Simulation summary

HSEsol predicts that orthorhombic Ti2La2O7 in Cmc21, No. 36 (-1.5% biaxial strain parallel to (010)) has a calculated smallest direct gap of 4.442 eV. As measured, unstrained Ti2La2O7 (monoclinic perovskite, P21) has a band gap of 3.8 eV.
GFN1-xTB (tight binding) predicts that GeSi5C6 in P3m1, No. 156 (fixed SnSi5C6 cell) has a calculated smallest direct gap of 3.034 eV.
HSE06@PBE predicts that HgCs2S2O6 in R-3m, No. 166 has a calculated smallest direct gap of 3.440 eV.
r²SCAN+rVV10 gives PbGePBr in Pmn21, No. 31 (-1% biaxial strain parallel to (010)) a calculated smallest direct gap of 1.282 eV.
DFT-r2SCAN gives CoCO3 in R-3c, No. 167 (fixed MnCO3 cell) a calculated smallest direct gap of 1.845 eV.
DFT-PBEsol gives PbSe2O5 in P21/c, No. 14 (under uniaxial strain of -1.5% in the [010] direction) a calculated smallest direct gap of 2.987 eV.
GW (G0W0@PBE) predicts that t-HfO2 (-1% biaxial strain parallel to (001)) has a calculated smallest direct gap of 6.232 eV. In experiments on unstrained HfO2 (phase not stated), the smallest direct gap is 5.9 eV.
HSE06@PBE predicts that SnGeSi4N8 in Pm, No. 6 (+2.4% biaxial strain parallel to (001)) has a calculated smallest direct gap of 3.996 eV.
HSE06@PBE predicts that α-Si3N4 ((10-10)-plane biaxial strain: +2.4%, cell clamped out of plane) has a calculated smallest direct gap of 5.922 eV. In experiments on unstrained Si3N4 (P31c), the optical gap is 5.6 eV (powder, diffuse reflectance edge).
DFT-PBE gives a two-dimensional structure of MoSSe a calculated smallest direct gap of 1.572 eV.
DFT-PBEsol gives Pb2ZrHfO6 in P4mm (at 7.5 GPa) a calculated smallest direct gap of 2.530 eV.
HSE06@PBE gives GeSi2N4 in Pm, No. 6 ([010]–[100] shear strain: +3%) a calculated smallest direct gap of 5.157 eV.
HSE06@PBE gives GaB2N2P in Cm, No. 8 (external pressure of 10 GPa) a calculated smallest direct gap of 1.983 eV.
HSE06@PBE gives AlIn5P3As3 in P3m1, No. 156 ([11-20]–[1-100] shear strain: +3.6%) a calculated smallest direct gap of 0.900 eV.
DFT (LDA) predicts that Cs2PbGeBr6 in P4/mmm has a calculated smallest direct gap of 1.005 eV.
DFT (LDA) predicts that GeSiO4 in Cmmm (+2% uniaxial strain along [010]) has a calculated smallest direct gap of 2.712 eV.